DFT results

cubic perovskite strontium titanium trioxide, Ba substituting for Sr, 1 in every 8 substituted | WC (remark: doubtful: it includes the strain energy of another functional's geometry) | energy of substitution 0.31 eV
IrGaAl4 (I41/amd), (010) surface, 6.3 Å film | r²SCAN | calculated bandgap 0.00 eV
Ca2O3SSr2 (Imm2) | vdW-DF-C09 | heat of formation -2.84 eV per atom
Co2Al3Si (Fd-3m), Fe substituting for Co, 1 in 8 | HISS | electronic density of states near the Fermi level (within about 0.4 eV) 0.177 states/eV per atom
Fe2Ni9Ta (P4/mmm), neutral Fe vacancy defect, 48-atom host supercell | r2SCAN+rVV10 | electronic density of states near the Fermi level (within about 0.4 eV) 0.522 states/eV per atom | spin polarization near the Fermi level -48.48 % | cell spin magnetic moment 38.44 μB | maximum site-projected spin moment 3.302 μB
ordered Hf0.25Ti0.75Zn2 (P3m1), neutral antisite Zn on the Ti sublattice (next to 4 Ti and 12 Zn), 36-atom host supercell, chemical potentials taken from the elemental phases | SevenNet-0 (machine-learned potential) | defect formation energy 0.29 eV
Zr3Ti3GaSb2 (P-62m), neutral Sb interstitial, 27-atom cell | HSE | electronic density of states near the Fermi level (within about 0.4 eV) 0.448 states/eV per atom
Au4In3Sn3 (P3m1), Cu substituting for Au (site 1 of 4), 1 in every 12 substituted | r²SCAN | energy of substitution 0.55 eV
RbNaPb2As2 (P3m1), (11-20) surface, 4.3 Å film | r²SCAN | E_surf 0.34 J/m2
(100)-oriented Ge2LuMn2 surface (I4/mmm), 3.8-Å-thick slab | GGA-PBEsol | electronic density of states near the Fermi level (within about 0.2 eV) 0.711 states/eV per atom | spin polarization near the Fermi level -36.57 % | maximum site-projected spin moment 2.780 μB
orthorhombic lanthanum gallium oxide (Pnma), Y substituting for La, 1 in every 8 substituted | vdW-DF-cx | calculated largest energy gap near the Fermi level 3.705 eV | calculated gap between the highest occupied and lowest unoccupied levels 3.705 eV [measured: undoped LaGaO3 (Pnma): band gap = 4.4 eV]
MoCuAl4 (P4/mmm), W substituting for Mo, 1 in 4 | vdW-DF3-opt1 | electronic density of states near the Fermi level (within about 0.4 eV) 0.490 states/eV per atom
(010)-oriented AlF6In2 surface (C2/m), 3.6-Å-thick slab | HSE | calculated bandgap 0.00 eV
Ti3W (Cmcm), neutral W vacancy, 32-atom cell | r²SCAN | largest host-atom relaxation distance 0.306 Å
barium ruthenium trioxide (P63mc), Fe substituting for Ru, x_Fe = 25% | LAK | spin polarization near the Fermi level -71.10 % | cell spin magnetic moment 5.991 μB | maximum site-projected spin moment 1.622 μB
Ca2Li4MgN6Si2 (C2/m), As substituting for N (7-fold site), x_As = 5.56% | SCAN+rVV10 (remark: doubtful: the cell isn't fully relaxed) | calculated largest energy gap near the Fermi level 3.217 eV | calculated gap between the highest occupied and lowest unoccupied levels 3.217 eV
As4CaCu8 (I4/m), neutral Cu self-interstitial, 26-atom host supercell | r2SCAN+SOC | electronic density of states near the Fermi level (within about 0.4 eV) 0.262 states/eV per atom
PdSnZr (P63/mmc), neutral antisite Pd on the Sn sublattice, 36-atom host supercell | HSE03 | electronic density of states near the Fermi level (within about 0.4 eV) 0.446 states/eV per atom
(11-20)-oriented Br6CaCsSb surface (P312), 14.7-Å-thick slab | r2SCAN+SOC (remark: doubtful: it includes the strain energy of another functional's geometry) | E_surf 0.15 J/m2
NiRhZn2 (Fm-3m) | BLYP (remark: doubtful: it includes the strain energy of another functional's geometry) | heat of formation -0.35 eV per atom
S2TaTe2W (P-6m2), Nb substituting for Ta, x_Nb = 11.1% | PBEsol+DMFT | long-time d-shell moment in the paramagnet (maximum over sites) 0.197 μB | max. instantaneous d moment 1.702 μB
PRu2SiSr (I4mm) | GGA-PBEsol | min. optical phonon freq. at Γ (imag. as negative) 132.9 cm⁻¹
tetragonal germanium monophosphide | GGA-PBEsol | calculated bandgap 0.00 eV [measured: GeP (C2/m): band gap = 0.9 eV]
Al5As3Se3 (Pm) | r²SCAN | lattice parameter along the a axis 3.951 Å | length of lattice vector b 11.84 Å | lattice parameter c 5.659 Å